DFT results

Compound & Symmetry & Case & experimental value & Theory & Remark & Top optical phonon [cm-1] \\
\hline
Ca₂Cs₂PAs & P4mm & - & - & PBEsol & without LO-TO splitting & 235 \\
Ga2Al2NSb3 & P3m1 & - & - & PET-OMat-S (machine-learned potential) & without LO-TO splitting & 550 \\
Zn₂AuBaSi & I4mm & - & - & MACE-MPA-0 (machine-learned potential) & without LO-TO splitting & 215 \\
AlGa₃BAs₅ & R3m & - & - & PET-OMat-S (machine-learned potential) & without LO-TO splitting & 601 \\
SnSe & - & two-dimensional crystal & - & SevenNet-0 (machine-learned potential) & without LO-TO splitting & 147 \\
Al₂Mo₅Ti & P4̄m2 & - & - & HSE06 & without LO-TO splitting & 351 \\
Pt₂YGe₂ & P4/nmm & P = 12 GPa & - & PBEsol & without LO-TO splitting & 318 \\
LaCuPO & R-3m & - & - & MACE-MPA-0 (machine-learned potential) & without LO-TO splitting & 383 \\
Ga₂Cu₂PtCoZr₂ & P4̄m2 & - & - & PBEsol & without LO-TO splitting & 238 \\
Zn₂HgCdTe₄ & Pm & - & - & r2SCAN & without LO-TO splitting & 176 \\
Al₈Ru₂Ni₃Rh₃ & P4mm & - & - & PBEsol & without LO-TO splitting & 409 \\
SnCd3STe3 & P3m1 & - & - & PET-OMat-S (machine-learned potential) & without LO-TO splitting & 221 \\
Nb₂Ti₃C₄ & C2/m & - & - & PET-OMat-S (machine-learned potential) & without LO-TO splitting & 684 \\
Mn₄YBaP₄ & P4/mmm & - & - & LDA & doubtful; without LO-TO splitting & 440 \\
Al₄NiRh₃ & P4/mmm & - & - & PBEsol & without LO-TO splitting & 413 \\
Si₂H₂Cl₄ & P2₁/c & - & - & LDA & without LO-TO splitting & 2164 \\
Sn₂Au₂YCa & P3̄m1 & - & - & HSE06 & without LO-TO splitting & 193 \\
CdNaI₃ & R3̄ & - & - & r2SCAN & without LO-TO splitting & 140 \\
ZnNi₄Sc & F4̄3m & - & - & SevenNet-l3i5 (machine-learned potential) & without LO-TO splitting & 354 \\
CF₄ & C2/c & - & - & vdW-DF2 & without LO-TO splitting & 1169 \\
TlSe-type TlS & - & - & - & PBEsol & without LO-TO splitting & 295 \\
Ag₂MgSiTe₃S & P1 & - & - & PET-OMat-S (machine-learned potential) & without LO-TO splitting & 429 \\
C3H5I5NNb & Pna21 & - & - & r2SCAN+D3(BJ) & without LO-TO splitting & 3131 \\
tetragonal urea (CH₄N₂O) & - & - & CH4N2O (P-421m): highest zone-centre phonon = 3453 cm⁻¹ (film, FTIR transmission) & LDA & without LO-TO splitting & 3355 \\
Fe₄PbAs₁₀O₂₂ & P1̄ & -1% isotropic strain within the (001) plane & - & r2SCAN+rVV10 & not the ground state; without LO-TO splitting & 806 \\
Au₄PtSr & P6̄m2 & - & - & SevenNet-l3i5 (machine-learned potential) & without LO-TO splitting & 153 \\
AlIn₄P₄Sb & Imm2 & - & - & PBEsol & without LO-TO splitting & 385 \\
TaNbRu2Ni4 & Pmm2 & - & - & MACE-MPA-0 (machine-learned potential) & without LO-TO splitting & 232 \\
NbHfSiGe & P2₁/m & - & - & PET-OMat-S (machine-learned potential) & without LO-TO splitting & 432 \\
SnMgCs₂Te₄ & I4̄2m & - & - & PBEsol & without LO-TO splitting & 244 \\
Sb4S2SeTe3 & Imm2 & - & - & MACE-MPA-0 (machine-learned potential) & without LO-TO splitting & 214 \\
Ta₃LiO₈ & P2₁/c & - & - & r2SCAN & without LO-TO splitting & 925 \\